DFT results

crystal & space group & system & experimental value & method & result \\
\hline
monoclinic Sr2Pt2Si & C2/c & - & - & r2SCAN+rVV10 & equilibrium crystal shape (ECS) elongation 1.1; flatness of the crystal's equilibrium form 1.03; largest {hkl} Wulff area fraction 25 %; surface energy weighted by Wulff facet area fractions 0.945 J/m2; energy of formation for a particle 5 nanometres in size -0.767 eV/atom; Wadell sphericity of the Wulff polyhedron 0.95 \\
orthorhombic NaCaTa2O6 & Cmmm & (110) surface & - & r2SCAN meta-GGA & surface energy 1.4 J/m2 \\
monoclinic Ag5GeO4 & P2_1/c & - & volume 14.56 Å³/atom (diffraction) & HSE06 hybrid DFT & V/N 15 Å^3/atom \\
triclinic Ag16Al8B8OS31 & P1 & - & - & B3LYP & theoretical band gap with SOC 3.25 eV; ρ 4.06 g/cm3; formation energy with respect to competing phases 101 meV/atom \\
monoclinic Hg3Al2Se6 & C2 & - & - & r2SCAN meta-GGA & ΔEf -0.6 eV/atom \\
tetragonal Ta8Zn & I4/mmm & - & - & r2SCAN+rVV10 & theoretical band gap 0.0 eV \\
1T-ZrTe2 & P-3m1 & (0001) surface & - & r2SCAN+rVV10 & electron work function 5.0 eV \\
Mg6Cu2In & Immm & - & - & r2SCAN meta-GGA & modulus of rigidity 24 GPa; modulus of elasticity 61 GPa \\